Mg₂InSbO₆ in R3 was studied in r2SCAN, where its average electron effective mass equals 0.33 m0. In experiments on unstrained BiCuSeO (P4/nmm), a = 3.921, c = 8.913 Å (298 K) and the density is 8.9 g/cm³ (298 K, theoretical density from unit cell). Within PBEsol, BiCuSeO in P4/nmm (biaxial ε_∥ = +0.75%, (001) plane) is found to have a lattice constant a of 3.925 Å, a lattice parameter c of 8.801 Å, a theoretical density of 9.002 g/cm³, an average nearest-neighbor distance of 2.405 Å, a shortest center-to-vertex distance in the O coordination polyhedron of 2.327 Å and a maximum distance from O to its first-shell neighbors of 2.327 Å. Within HSE06, ScW₅ in P2/m is found to have a N(E) within ~0.4 eV of E_F of 0.554 states/eV per atom. Cd₈S₇O in P3m1 was studied in PBEsol, where its maximum zone-centre vibrational frequency of the computational cell equals 390.5 cm^-1 and its alloy formation enthalpy from the P63mc parent compounds CdS and CdO equals 19.73 meV/atom. HfSi₃C₄ in P4̄m2 was studied in PBEsol, where its average electron effective mass equals 0.38 m0. BaLu₂O₃ in P3̄m1 was studied in HSE06, where its mean atomic volume equals 16 Å³/atom. In experiments on BaN2 (C2/c), the volume is 18.37 Å³/atom (295 K, diffraction). Within HSE12, barium diazenide (BaN₂) in I4/mmm is found to have a mean atomic volume of 18 Å³/atom. Within rVV10, Ti₃S₄Te₂ in P3̄m1 is found to have a C33 of 45.83 GPa, a C44 of 10.95 GPa and a Voigt-Reuss-Hill Poisson ratio ν_VRH of 0.261. Na₄Br₂IClF₄ in Amm2 was studied in LDA, where its formation energy equals -2.1 eV/atom. CuSnPTe in R3m was studied in HSE12s, where its theoretical electronic band gap equals 0.0 eV. Within HSE06, NiCN2 in Cmcm is found to have a magnetic moment of 0.0 Bohr magnetons per atom. MgCd₂S₃ in P3m1 was studied in HSE06 (remark: without LO-TO splitting), where its highest optical phonon frequency at Γ equals 376 cm^-1. Within LDA+U, ZrVBr₆ in P3̄1m is found to have a magnetic moment of 0.0 Bohr magnetons per atom. Within PET-OMAD-S (machine-learned potential), ordered Sn₀.₂₅Si₀.₇₅O₂ in Cmmm is found to have a mean atomic volume of 9 Å³/atom. Within HSE06, SnZrICl5 in P1 is found to have an elastic Debye temperature θ_D of 114.5 K. Within r2SCAN+SOC, La₃YAl₈ in P3m1 is found to have a mean atomic volume of 22 Å³/atom.